{"compound": "RuRhO4", "space_group": "P2_1/c, No. 14", "method": "GGA-PBE", "ΔHf [eV/atom]": -0.98}
{"compound": "In2SeS", "space_group": "R3m, No. 160", "system": "2D form, 2-layer-thick film", "method": "PBEsol+D3(BJ)", "remark": "doubtful", "VBM depth below vacuum [eV]": 6.04}
{"compound": "1T-VTe2", "space_group": "P-3m1", "system": "sheet, 2 layers", "method": "PBE+D3(BJ)", "mean distance to the closest neighbouring atom [Å]": 2.676, "thickness between the outermost atoms [Å]": 9.995, "average spacing between neighboring layers [Å]": 6.511}
{"compound": "ZrTiSi2", "system": "(100) slab, film thickness ~8 Å, plane indexed on the ordered lattice, Nb replacing the outermost Ti atoms", "method": "GGA-PBE", "theoretical band-gap energy [eV]": 0.00}
{"compound": "1T-PtSe2", "space_group": "P-3m1", "system": "sheet, 1 layer", "method": "PBE+D3(BJ)", "cleaving energy [J m⁻²]": 0.66}
{"compound": "Ta2NbC3", "space_group": "P-3m1, No. 164", "system": "(10-10)-oriented surface, thickness t = 5.4 Å", "method": "GGA-PBEsol", "mean distance to the closest neighbouring atom [Å]": 2.039, "film thickness (nucleus to nucleus) [Å]": 4.285, "shortest interatomic distance [Å]": 2.008}
{"compound": "InAlPAs", "space_group": "R3m", "system": "neutral As vacancy (next to 3 Al and 1 In), 32-atom cell", "method": "r²SCAN", "average outward displacement of the defect's nearest neighbors [Å]": -0.112, "greatest distance moved by any host atom [Å]": 0.723}
{"compound": "Sb2SeSTe", "space_group": "P2/m", "method": "r2SCAN+rVV10", "volume per atom [A^3/atom]": 28.0}
{"compound": "NiSBr", "space_group": "Pmmn, No. 59", "system": "2D form, 1L", "method": "DFT-LDA", "DOS within ~0.2 eV of EF [states/eV per atom]": 0.640}
{"compound": "MgCd4ZnS6", "space_group": "P3m1, No. 156", "system": "neutral interstitial copper (Cu_i), 36-atom simulation cell", "method": "DFT-LDA", "theoretical widest DOS gap near the Fermi level EF [eV]": 0.780, "theoretical gap between the highest occupied and lowest unoccupied levels [eV]": 0.000}
{"compound": "Zr2CN", "space_group": "P4/mmm, No. 123", "method": "PET-OMAD-S (machine-learned potential)", "volume per atom [A^3/atom]": 12.2}
{"compound": "FeNiB2", "space_group": "P2_1/m, No. 11", "system": "(010)-oriented surface, thickness t = 10.6 Å", "method": "r²SCAN", "remark": "doubtful", "DOS within ~0.2 eV of EF [states/eV per atom]": 0.376}
{"compound": "Na2S3", "space_group": "Cmc2_1, No. 36", "method": "MACE-MPA-0 (machine-learned potential)", "remark": "doubtful: it relaxed to a cell whose proportions differ from the given one's by over 8%", "ΔHf [eV/atom]": -0.66, "measured": "Na2S3 (phase not stated): formation enthalpy -103.4 kcal/mol, or -0.8968 eV/atom (298 K)"}
{"compound": "VTiMo2N4", "space_group": "P-3m1, No. 164", "system": "oxygen replacing nitrogen (O_N) (next to 3 Mo and 3 V), 6.25% O-doped", "method": "r²SCAN", "DOS within ~0.4 eV of EF [states/eV per atom]": 0.401}
{"compound": "AgP2", "space_group": "P2_1/c, No. 14", "method": "GGA-PBE", "volume per atom [A^3/atom]": 19.3, "measured": "volume 18.76 Å³/atom (diffraction)"}
{"compound": "GaSb", "space_group": "P4/mmm", "system": "(110) surface, 8.7 Å film", "method": "GGA-PBE", "surface energy [J m⁻²]": 0.33}